Q: What does rev-vdW-DF2 give for Ir(CO) adsorbed on the Ir (111) facet (remark: this method missed its lab check)?
A: The ΔE_f [Ir(s), CH₄(g), H₂O(g), H₂(g) reference] is 2.29 eV.

Q: What does r2SCAN+rVV10 give for the reaction O-H* + SiH3Cl → O-SiH3* + HCl on a-SiO₂ (4.1 OH/nm²) (1.45 nm² cell) (remark: this method missed its lab check on barriers; one patch of a glass that a learned potential made; the reference surface relaxed to a lower form; the slab has a lower form)?
A: The transition-state level, with the zero of energy at the separated reactants is 0.40 eV.

Task: estimate the PBEsol on r2SCAN geometries result for glide on (110) with slip vector 1/2[11̄1] in tetragonal MoSi₂ (I4/mmm) (between atomic planes 2.25 Å apart, under 2% tensile biaxial strain in the plane) (remark: not checked against measurements).
Answer: unstable stacking fault energy γ_usf with relaxation only normal to the slip plane 2244 mJ/m²

Q: What does PBE0-D3(BJ) give for the gas-phase reaction ZrCp2Me2 + H2O → ZrCpMe2(OH) + CpH (remark: not checked against measurements)?
A: The 298 K reaction enthalpy is 41.1 kJ/mol and the reaction entropy at 298 K and 1 bar is 55 J/(mol K).

Q: What does RPBE//rev-vdW-DF2 give for the reaction acac* + NH3* → Hacac* + NH2* on Ru(0001) (Hacac: acetylacetone (enol), acac: acetylacetonate) (remark: not checked against measurements)?
A: The reaction energy E_rxn, non-interacting separate adsorbates is 0.47 eV.

Task: estimate the RPBE result for L12 Ag₃Mg.
Answer: unit-cell edge length a 4.2201 Å
In experiments on it, a = 4.109 Å (diffraction).

Q: What does HSE06 (partly with r2SCAN force constants) + T-matrix and Boltzmann transport give for the zinc interstitial in 3C-SiC (F4̄3m) (charge +2, no free-carrier scattering, 1e20 defects/cm³) (remark: the same calculation in r2SCAN missed its lab check on dopants that give free carriers; the defect's scattering is probably a little low; may not be converged in the phonon mesh)?
A: The lattice thermal conductivity κ_L at 200 K is 294 W/(m K), the lattice thermal conductivity κ_L at 400 K is 168 W/(m K) and the lattice thermal conductivity κ_L at 600 K is 122 W/(m K).

Q: What does B3LYP-D4/C-PCM with no outer waters give for [MoOF₂(OH)₂]⁻ in aqueous solution (distorted trigonal bipyramidal, doublet)?
A: The Mo–F bond length is 1.962 Å, the Mo–O(oxo) bond distance is 1.692 Å and the r(Mo-OH) is 1.951 Å.

Q: What does LAK on r2SCAN geometries give for an O atom (bonded to 1 In and 2 Ga; 3.53 Å from the defect) at an O vacancy (charge +2; the missing O was bonded to 2 In, 1 Ga and 1 Zn; nearest metals Zn at 2.5 Å, In at 2.8 Å, Ga at 2.8 Å, In at 3.3 Å and In at 3.5 Å) in amorphous multicomponent oxide with In, Ga and Zn cations in a mole ratio of 3:2:1 (remark: such values missed their lab check; a learned potential made the glass; includes a lasting rearrangement of the glass)?
A: The ¹⁷O quadrupole coupling constant (C_Q) is 4.86 MHz.

Task: estimate the r2SCAN+rVV10 result for the reaction Ru(chd)(CO)3 → RuC9H8O3(NH2)* (in which the surface's Si-N bond parts, with what it took from the surface in brackets; Ru(chd)(CO)3 = tricarbonyl(1,3-cyclohexadiene)ruthenium) at a full inhibitor layer of acetic acid (bound by AcOH + NH2* → C2H3O2* + NH3; 4.3 per nm²), less one molecule per cell, on amorphous Si₃N₄ with 4.3 NH₂ and 4.3 NH per 100 Å² of surface (1.16 nm² cell) (remark: not checked against measurements; its edge-sharing tetrahedra may be unusually reactive; one patch of a glass that a learned potential made; the slab has a lower form).
Answer: transition-state level, with the zero of energy at the separated reactants 0.58 eV, E_a from the adsorbed state 1.38 eV, change in transition-state energy on inhibition, inhibited minus uninhibited, most favourable site on each surface -0.35 eV and ΔE_r for forming the adsorbed products from the non-interacting reactants -0.89 eV

Task: estimate the ωB97X-D3(BJ) result for the gas-phase reaction Ru(EtCp)(dmpd) + Si(OH)4 → Ru(OSi(OH)3)(dmpd) + EtCpH (second reactant: a molecular model of a silanol, in a model with no Si-H; surface modeled: silica; EtCpH: 1-ethylcyclopentadiene, dmpd: 2,4-dimethylpentadienyl) (remark: the new group bends back onto the metal, which a surface may not allow).
Answer: r_Ru–O (new bond in product 1) 2.03 Å, first-product Mayer bond order for the newly created Ru–O bond 0.53 and q_Hirshfeld(Ru) in product 1 0.41 e

Q: What does r2SCAN+rVV10 give for a single Cu atom adsorbed on clean TiN(100) (remark: the program warned about an electronic state)?
A: The distance to the closest Ti atom at the transition state for the easiest surface hop is 2.63 Å, the transition-state height above the clean surface's topmost atom, for the lowest-barrier hop is 2.12 Å, the Bader partial charge at the lowest-barrier hop's transition state is -0.36 e and the unsigned Hirshfeld spin moment of the adatom in the transition state for the easiest hop is 0.00 μB.

Task: estimate the RPBE on rescaled rev-vdW-DF2 geometries result for Ag in place of one Al atom 2.5 Å below the Al/Sc-terminated Al3Sc(111) surface (remark: the same calculation in rev-vdW-DF2 missed its lab check on pure metals).
Answer: substitution energy of Ag for Al relative to bulk Ag and bulk Al 0.46 eV and segregation energy relative to the equivalent site 4.9 Å below the surface (negative if this site is favored) 0.15 eV

Task: estimate the transition-state theory on r2SCAN+rVV10 result for the reaction [C2H3O2]* + Mo(cht)(CO)3 → [C2H3O2]Mo(cht)(CO)2* + CO (Mo(cht)(CO)3 = tricarbonyl(cycloheptatriene)molybdenum) at a full inhibitor layer of acetic acid (bound by AcOH → C2H3O2* + ½ H2; 7.4 per nm²) on clean W(110) (1.48 nm² cell, gas at 10 Pa) (remark: not checked against measurements; an unconfirmed saddle; with estimated vibrations).
Answer: Arrhenius E_a of the reaction from the adsorbed state at 250 °C 1.55 eV, log10(A / s⁻¹) for the reaction from the adsorbed state at 250 °C 9.4, log10 of the surface reaction rate constant relative to the adsorbed state, k in s⁻¹, T = 250 °C -5.5, common logarithm of the rate coefficient for the reverse process (per second) at 250 °C 9.9 and log10 of the reaction probability per surface collision at 250 °C -18.1

Task: estimate the DFT-PBEsol result for randomly located oxygen interstitial defects (O_i) in cubic NiSi₂ (Fm3̄m) (5.8 per 100 lattice sites) (remark: not fully relaxed).
Answer: typical nearest-neighbor distance d(O–O) 3.31 Å, typical shortest O–Ni distance for each O atom 1.92 Å, typical shortest O–Si distance for each O atom 1.69 Å, typical nearest-neighbor distance d(Ni–Ni) 3.67 Å, typical shortest Ni–Si distance for each Ni atom 2.28 Å and typical nearest-neighbor distance d(Si–Si) 2.57 Å

Q: What does r2SCAN+rVV10 give for the etch step (*Ge)SiF3 + H(g) → *Ge• + SiHF3(g) (H• breaking the last Si-Ge back bond, from the Si side; once the site has reacted with 2 F2) on Si0.5Ge0.5(100)-(2×1), with one F on each dimer atom (at a site where one Si atom starts bonded to F at 1.56, F at 1.59, F at 1.59, Ge at 2.36 Å, 1.22 nm² cell) (remark: not checked against measurements; its electronic state is in doubt; one random arrangement of the alloy)?
A: The ΔE from separated reactants to adsorbed products, prior to desorption is -2.17 eV and the desorption energy of the gaseous reaction product is 0.61 eV.

Task: estimate the r2SCAN+rVV10 result for monoclinic (P21/c) ZrO2 with Al on 3.12% of the cation sites, Gd on 3.12% of the cation sites and compensating vacancies on 1.56% of the O sites (stress-free, one quasi-random Zr30AlGdO63 cell) (remark: not checked against measurements).
Answer: pseudocubic lattice parameter, shortest axis 5.141 Å, median of the three pseudocubic lattice parameters 5.223 Å and longest pseudocubic axis 5.281 Å

Task: estimate the r2SCAN+rVV10 result for a vacuum-separated ZrO₂ (101) slab containing 5 cation planes and constructed from the tetragonal structure (space group P42/nmc) (indexed on a 3.6 × 3.6 × 5.2 Å cell, with 4 × (O replaced by 2 F) on each face per 45 Å² cell) (remark: not checked against measurements; it may have no barrier to the lower form; only metastable).
Answer: in-plane cation–anion polar displacement magnitude δ_∥ at the film center 0.037 Å and unsigned cation–anion polar displacement along the film normal at mid-thickness 0.000 Å

Task: estimate the HSE06-D3(BJ)//r2SCAN+rVV10 result for 3-hexyne adsorbed on a-WO₃ surface (4.1 OH nm⁻²) representing the native oxide of tungsten (1.46 nm² cell) (remark: not checked against measurements; one patch of a glass that a learned potential made).
Answer: E_ads of the molecule (negative = bound) -0.84 eV

Task: estimate the LAK on r2SCAN geometries result for a Zn atom (bonded to 4 O; 2.13 Å from the defect) at an O vacancy (charge +2; the missing O was bonded to 3 In and 1 Zn; nearest metals In at 2.1 Å, Zn at 2.1 Å, In at 2.3 Å, In at 2.7 Å and In at 3.3 Å) in amorphous multicomponent oxide with In, Ga and Zn cations in a mole ratio of 2:1:2 (remark: such values missed their lab check; a learned potential made the glass).
Answer: nuclear quadrupole coupling constant C_Q of ⁶⁷Zn -19.1 MHz

Task: estimate the rev-vdW-DF2 result for the AlH₂(acac)/Cu(111) adsorption system (acac: acetylacetonate) (remark: this method missed its lab check; some starts fell apart, so it may be short-lived).
Answer: adsorption energy (negative values indicate binding) -1.41 eV and ΔE_f [Al(s), CH₄(g), H₂O(g), H₂(g) reference] 2.83 eV

Task: estimate the r2SCAN + transition-state theory with r2SCAN vibrations result for V_Pd–V_Si complex in hexagonal Pd₂Si (P6̄2m) (remark: this method missed its lab check on diffusion in compounds; the vibrations may not be converged with the k-points; a lower path may exist; may depend on the cell's size; the crystal distorts easily, so it may depend on the cell; may be far off, as the crystal is nearly unstable; an unusually small prefactor, for which the harmonic approximation is untested).
Answer: log10 D_d ∥ c (defect diffusivity in cm²/s, T = 300 °C) -8.5

Task: estimate the optB88-vdW//r2SCAN+rVV10 result for diethylzinc adsorbed on a full inhibitor layer of aniline (bound by aniline → C6H6N* + ½ H2; 2.6 per nm²), less one molecule per cell, on clean Mo(110) (1.54 nm² cell) (remark: not checked against measurements).
Answer: E_ads of the molecule (negative = bound) -1.62 eV

Q: What does PBE0-D3(BJ)//ωB97X-D3(BJ) give for the gas-phase dissociation BMe2(OEt) → BMe(OEt) + CH3 (remark: not checked against measurements)?
A: The BDE at 0 K is 4.23 eV.